{"compound": "YCu2AlGa", "space_group": "I4mm", "system": "at 5 GPa", "method": "GGA-PBEsol", "mean atomic volume [Å^3/atom]": 16}
{"compound": "HfRuGe", "space_group": "Ima2, No. 46", "method": "PET-OMat-S (machine-learned potential)", "mean atomic volume [Å^3/atom]": 16}
{"compound": "Cr₅Ga₂C₃", "space_group": "R-3m, No. 166", "system": "P = 4 GPa", "method": "r²SCAN", "mean atomic volume [Å^3/atom]": 10}
{"compound": "Ge₄SiC", "space_group": "P3m1, No. 156", "system": "P = 10 GPa", "method": "r²SCAN", "mean atomic volume [Å^3/atom]": 17}
{"compound": "LuScCu₂O₂Se₂", "space_group": "P4mm, No. 99", "system": "P = 10 GPa", "method": "GGA-PBEsol", "mean atomic volume [Å^3/atom]": 14}
{"compound": "In4AlP4Sb", "space_group": "R3m", "system": "+1% uniaxial strain along [0001]", "method": "MACE-MPA-0 (machine-learned potential)", "mean atomic volume [Å^3/atom]": 27}
{"compound": "PtCoAl", "space_group": "C2/m, No. 12", "method": "r²SCAN", "remark": "doubtful", "mean atomic volume [Å^3/atom]": 13}
{"compound": "beta-NiZn", "space_group": "Pm-3m, No. 221", "measured": "volume 12.30 Å³/atom (diffraction)", "method": "DFT-LDA", "mean atomic volume [Å^3/atom]": 11}
{"compound": "B2 TaRu", "space_group": "Pm-3m", "system": "at 3 GPa", "measured": "TaRu (Pm-3m) at ambient pressure: volume 16.19 Å³/atom (diffraction)", "method": "AM05+SOC", "mean atomic volume [Å^3/atom]": 15}
{"compound": "LiY₂RuO₆", "space_group": "C2/m, No. 12", "system": "P = 5 GPa", "method": "HSE", "mean atomic volume [Å^3/atom]": 11}
{"compound": "Ta₂Al₃", "space_group": "Cmcm, No. 63", "method": "GGA-PBEsol", "mean atomic volume [Å^3/atom]": 16}
{"compound": "Mg2NF", "space_group": "I41/amd", "measured": "volume 11.00 Å³/atom (diffraction)", "method": "GGA-PBEsol", "mean atomic volume [Å^3/atom]": 11}
{"compound": "Na3Ba3Sb2Bi", "space_group": "P-62m", "system": "at 3 GPa", "method": "GGA-PBEsol", "mean atomic volume [Å^3/atom]": 32}
{"compound": "Nb₄O₅", "space_group": "P4₂/nmc, No. 137", "system": "(100) biaxial strain, ε = -1.2%", "measured": "unstrained Nb4O5 (P42/nmc): volume 11.83 Å³/atom (diffraction)", "method": "PET-MAD-S 1.6 (machine-learned potential)", "mean atomic volume [Å^3/atom]": 12}
{"compound": "AgSi2AsP2", "space_group": "Cc", "method": "PET-OMat-S (machine-learned potential)", "mean atomic volume [Å^3/atom]": 21}
{"compound": "V₂C", "space_group": "Pnma, No. 62", "measured": "V2C (Pbcn): volume 10.99 Å³/atom (diffraction)", "method": "OFR2", "mean atomic volume [Å^3/atom]": 11}
{"compound": "MoPt₃", "space_group": "Pmmn, No. 59", "method": "HSE", "mean atomic volume [Å^3/atom]": 15}
{"compound": "NbMo₂Se₄Te₂", "space_group": "P-6m2, No. 187", "system": "uniaxial strain ε = +0.8% along [11-20]", "method": "rev-vdW-DF2", "mean atomic volume [Å^3/atom]": 23}
{"compound": "CO₂", "space_group": "P4₂/mnm, No. 136", "system": "P = 4 GPa", "measured": "CO2 (Pa-3) at ambient pressure: volume 14.82 Å³/atom (150 K, diffraction)", "method": "PBEsol+D3", "mean atomic volume [Å^3/atom]": 11}
{"compound": "VMoB₂", "space_group": "Amm2, No. 38", "method": "TM", "mean atomic volume [Å^3/atom]": 10}
{"compound": "NbNO₂F₆", "space_group": "C2/m, No. 12", "system": "P = 1 GPa", "method": "rev-vdW-DF2", "mean atomic volume [Å^3/atom]": 13}
{"compound": "V₅Se₄", "space_group": "I4/m, No. 87", "method": "GAM", "mean atomic volume [Å^3/atom]": 16}
{"compound": "TiMoReS₆", "space_group": "Cm, No. 8", "system": "uniaxial strain ε = +3.6% along [100]", "method": "rev-vdW-DF2", "mean atomic volume [Å^3/atom]": 18}
{"compound": "α-CF4", "space_group": "C2/c", "system": "at 3 GPa", "measured": "CF4 (C2/c) at ambient pressure: volume 13.28 Å³/atom (diffraction)", "method": "r²SCAN+D3(BJ)", "mean atomic volume [Å^3/atom]": 10}